First-principles data

At the DFT (PBEsol) level, the (110) CuAu-type LiBi surface (t_film = 14.2 Å) shows an average DOS within approximately ±0.2 eV of the Fermi level of 0.433 states/eV per atom.

At the revPBE+D3(BJ) level, Ga2AlInS6 [R3, rhombohedral] shows an energy relative to the composition-weighted average of GaAlS3 and GaInS3 in their R-3 forms of 14.44 meV atom⁻¹.

At the rigid-ion Morse (force field) level, thortveitite (scandium disilicate) [C2/m, monoclinic] shows a volume per atom of 11.7 Å^3/atom. When it is measured, the volume is 11.47 Å³/atom (diffraction).

At the DFT (PBEsol) level, a nanosheet of TiHf2S6 shows a CBM depth below vacuum of 5.58 eV.

At the DFT (PBE) level, InGaAlP3 [Imm2] shows a directionally averaged hole effective mass (harmonic mean) of 0.227 m_0, a G_VRH of 41.72 GPa and a VRH Young's modulus of 105.0 GPa.

According to vdW-DF-cx, CuAl2S4 [R3m, rhombohedral] has a volume per atom of 18.8 Å^3/atom.

According to DFT (PBEsol), phosphorus incorporated on the silicon sublattice (site 1 of 2) in 4H-silicon carbide (+1% biaxial strain in the (0001) plane, 1/16 doping) has a cell length a of 3.110 Å, a unit cell dimension c of 10.03 Å, a mean dopant–neighbour distance over the 4 closest atoms of 1.846 Å and a change in cell volume per atom of -0.508 %.

At the DFT (LDA) level, a neutral aluminum vacancy (site 2 of 5) in ordered W0.5Mo0.5Al5 [P312, trigonal] (36-site supercell, all Δμ = 0 relative to the elemental phases) (remark: doubtful: it includes the strain energy of another functional's geometry) shows a formation energy E_f of 2.20 eV.

At the hybrid DFT (HSE06) level, the (010) MgSc2GeO6 surface [P21/c, monoclinic] (t_film = 10.6 Å) shows a calculated E_g^dir of 4.633 eV.

According to WC, a nanosheet of PbBrI [P3m1, trigonal] (4L) (remark: doubtful) has a CBM depth below vacuum of 4.48 eV.

At the DFT (PBEsol) level, V substituting for Si (site 1 of 2) in GeSi2N4 [P21/m] (1 in 8) shows a total spin moment m_s of the cell of 1 μB and a largest local magnetic moment (spin contribution) of 0.875 μB.

At the SCAN level, A15 niobium-tin [Pm-3n, cubic] shows a formation energy per atom of -0.26 eV per atom. As measured, NbSn0.3333 (alloy, Pm-3n) has a formation enthalpy of -21.59 kJ/mol, or -0.1678 eV/atom (298 K, Knudsen effusion mass spectrometry at high temperature).

At the PET-OMat-S (machine-learned potential) level, a neutral tantalum vacancy (8-fold site) in Ta2Se [P4/nmm, tetragonal] (24-atom supercell, Ta-rich conditions) (remark: doubtful: it includes the strain energy of another functional's geometry) shows a formation energy E_f of 0.99 eV.

According to RPBE, TiNiSi2 [Pmm2, orthorhombic] has an average DOS within approximately ±0.4 eV of the Fermi level of 0.527 states/eV per atom.

At the DFT (LDA) level, HfSnTe3S [Pm] shows a formation energy per atom of -0.63 eV per atom.

According to rVV10, the (100) ThCo2Si2 surface [I4/mmm, tetragonal] (t_film = 8.0 Å) has an average DOS within approximately ±0.2 eV of the Fermi level of 0.568 states/eV per atom and a largest local magnetic moment (spin contribution) of 0.000 μB.

According to DFT (PBE), boron incorporated on the silicon sublattice (next to 4 Si) in ordered Si0.5Sn0.5 [I-4m2, tetragonal] (B doping level: 16.7%) has an average DOS within approximately ±0.4 eV of the Fermi level of 0.219 states/eV per atom.

At the DFT (PBEsol) level, a (100) slab of GaSb (gallium antimonide) [I-4m2, tetragonal] (t_film = 13.6 Å) shows an E_surf of 0.51 J m-2.

At the DFT (PBE) level, a (100) slab of SiO2 (silica) [I41/amd, tetragonal] (t_film = 7.1 Å) shows an E_surf of 1.08 J m-2. As measured, SiO2 (amorphous) has a mean surface energy of 0.26 J/m² (siloxane (Si-O-Si) surface).

According to DFT (LDA), the (100) SrAl4 surface [I4/mmm, tetragonal] (t_film = 13.2 Å) (remark: doubtful: it includes the strain energy of another functional's geometry) has an E_surf of 0.94 J m-2.

According to DFT (PBE), a neutral aluminum vacancy (site 1 of 4) in ordered In0.2Al0.8Sb [Cm, monoclinic] (cell size N_atoms = 30) has a mean outward NN displacement Δr around the defect of -0.237 Å and a largest displacement of a host atom of 0.256 Å.

At the PET-OMAD-S (machine-learned potential) level, the (110) HfTa2C3 surface [I4/mmm, tetragonal] (t_film = 9.0 Å) shows an E_surf of 1.69 J m-2.

At the r²SCAN+D3(BJ) level, a nanosheet of BiSbTe3 [P21/m, monoclinic] (2L) shows an ionization energy of 5.05 eV.

According to EAM (force field), PtAu [P4/mmm, tetragonal] has a volume per atom of 16.1 Å^3/atom.